We ran GGA-PBEsol on Ag2CuSn [Pm, #6] (remark: without LO-TO splitting) and found that its ω_max(Γ) is 179 cm-1. When the (11-20) surface of Al2PAs [R3m] (15.8 Å film) is calculated with GGA-PBEsol, the ionisation energy is 5.5 eV. When the AgBiAsI (11-20) surface [R3m, #160] (10.4 Å thick layer) is calculated with HSE06+D3(BJ) (remark: doubtful: the cells may differ in a second way, such as a distortion that only some of them made, so their differences needn't come from the stated change), the ionisation energy is 5.5 eV. We ran r²SCAN on Bi4Se3SI4 [Pm] (remark: doubtful) and found that its direction-averaged hole mass m_h (harmonic mean) is 2.609 m₀. When In3Al3As5P [Cm, #8] is calculated with r2SCAN+D3(BJ) (remark: doubtful: it includes the strain energy of another functional's geometry), the mixing enthalpy with respect to Cm InAlAs2 and Cm InAlP2 is 2.673 meV/atom. We ran rVV10 on SbOBr3 [C2/m] and found that its a-axis lattice constant is 15.75 Å, its cell length b is 3.932 Å and its unit-cell parameter c is 9.492 Å. When a neutral S interstitial in KCrS2 [R-3m] (28-atom cell, from the pure elements) is calculated with SevenNet-0 (machine-learned potential), the formation energy is 1.3 eV. When the Ge2SiN4 (010) surface [P21/m, #11] (4.6 Å thick layer) is calculated with GGA-PBEsol, the E_vac − E_CBM is 5.5 eV. When VNbS4 [P-6m2, #187] is calculated with PBE+D3(BJ), the a-axis lattice constant is 3.228 Å and the unit-cell parameter c is 11.32 Å. When WSSe (R3m) is measured, the optical gap is 1.77 eV (film, 1 layer, 295 K, micro-photoluminescence peak). When a sheet of WSSe [R3m] (2 layers) is calculated with HSE06@PBE, the calculated VBM–CBM gap is 1.6 eV. When a 2D slab of ZrPtSe4 [P2/m, #10] (number of layers: 2) is calculated with DFT-LDA (remark: doubtful: the cells may differ in a second way, such as a distortion that only some of them made, so their differences needn't come from the stated change), the E_vac − E_CBM is 5.2 eV. When a neutral Nb vacancy defect (Vac(Nb)) in fluorite-type niobium dihydride (periodic cell with 24 atoms) is calculated with GGA-PBE, the DOS near E_F (about ±0.4 eV) is 0.396 states/eV per atom. We ran PET-OMAD-S (machine-learned potential) on Sn4Ge10SiC [Pm, #6] (remark: doubtful: the cell and its end members may not have kept one structure) and found that its mixing enthalpy with respect to Pm Sn2Ge5Si and Pm Sn2Ge5C is -60.61 meV/atom. When Ga2AlBP4 [Cm, #8] is calculated with GGA-PBEsol (remark: doubtful), the static dielectric constant ε_0 is 12. When Rb3Bi [P63/mmc] is calculated with optB86b-vdW (remark: doubtful), the DOS near E_F (about ±0.2 eV) is 0.092 states/eV per atom. We ran PBE+D3 on the BGaAlP3 (010) surface [Imm2, #44] (3.6 Å thick layer) and found that its ionisation energy is 5.2 eV. We ran GGA-PBE on substitutional Fe on the Si site (Fe(Si)) (site 4 of 4) in TiSiC2 [P3m1, #156] (1-in-12 replacement) (remark: doubtful: the moment doesn't fit the electron count, so bands are partly filled on this k-mesh) and found that its total spin moment per cell is 2.375 μ_B and its max. atomic spin moment m_s is 1.558 μ_B. We ran GGA-PBEsol on a neutral O self-interstitial (O(i)) in cesium lithium sulfate (CsLiSO4) [P63, #173] (vs. pure elements, 28 atoms/cell) (remark: doubtful: it includes the strain energy of another functional's geometry) and found that its formation energy is 1.7 eV. We ran EAM (force field) on CoPt2Ni [Pmmm, #47] and found that its G_VRH is 60.90 GPa, its Young's modulus (Voigt–Reuss–Hill average) is 167.5 GPa and its ν_H is 0.375. When a (001) film of AuSn4 (about 10 Å thick, with Bi for the outermost Sn) is calculated with rev-vdW-DF2, the work function φ is 4.0 eV. Experimentally, PtTe (P63/mmc) has a = 4.14, c = 5.46 Å (NiAs type (B8)). When PtTe [P63/mmc] is calculated with GGA-PBEsol, the a-axis lattice constant is 4.221 Å, the unit-cell parameter c is 5.547 Å, the mass density is 12.52 g/cm³, the avg. NN distance r_NN is 2.789 Å and the shortest nearest-neighbor distance is 2.773 Å. Experiment gives MgSiAs2 (I-42d) a band gap of 1.83 eV. We ran HSE06@PBE on chalcopyrite MgSiAs2 [I-42d] and found that its calculated largest energy gap near the Fermi level is 1.792 eV and its calculated E_gap (HOMO-LUMO) is 1.792 eV. When KCl (Fm-3m) is measured, the mean surface energy is 0.11 J/m² (298 K). We ran PBE+D3(BJ)-ATM on the rock-salt potassium chloride (110) surface (15.8 Å thick layer) and found that its surface formation energy is 0.4 J/m². We ran MACE-MPA-0 (machine-learned potential) on Ta2NbCo8Al [C2/m, #12] and found that its polycrystalline transverse sound velocity is 2.839 km s⁻¹ and its Debye temperature Θ_D from the average sound velocity is 409.7 K. When substitutional P on the Si site (P(Si)) (next to 2 C) in Si3C [P-4m2, #115] (4.17% P doping) is calculated with PBE+D4, the DOS near E_F (about ±0.4 eV) is 0.106 states/eV per atom. We ran PET-OMat-S (machine-learned potential) on a neutral Co-on-Fe antisite (Co(Fe)) in B2 CoFe (32-atom supercell, Co-rich conditions) and found that its formation energy is 0.2 eV. When Pd2TeS3 [Pc, #7] is calculated with PET-MAD-S 1.6 (machine-learned potential) (remark: doubtful: it relaxed to a cell whose proportions differ from the given one's by over 8%), the Debye temperature Θ_D from the average sound velocity is 226.3 K. We ran GGA-PBE on the RhCoAs (010) surface [Pnma, #62] (3.8 Å thick layer) and found that its DOS near E_F (about ±0.2 eV) is 1.254 states/eV per atom, its near-E_F spin polarization is -55.44 % and its max. atomic spin moment m_s is 1.453 μ_B. When substitutional Ag on the Zn site (Ag(Zn)) in zinc germanium nitride (ZnGeN2) [R3m, #160] (14.3% Ag doping) is calculated with r2SCAN+rVV10, the total spin moment per cell is 1.074 μ_B and the max. atomic spin moment m_s is 0.165 μ_B. We ran GGA-PBEsol on Pt7Au [Fm-3m] and found that its a-axis lattice constant is 7.873 Å. We ran PBE+D3(BJ) on a 2D slab of HfTaSe4 [P2/m, #10] (number of layers: 2) and found that its avg. NN distance r_NN is 2.615 Å, its vertical height h between the lowest and highest atoms is 9.389 Å and its average layer-to-layer distance is 6.106 Å. When a neutral B vacancy defect (Vac(B)) (site 4 of 5) in Al3B5N8 [Cm, #8] (vs. pure elements, 32 atoms/cell) is calculated with DFT-LDA (remark: doubtful: it includes the strain energy of another functional's geometry), the formation energy is 7.4 eV.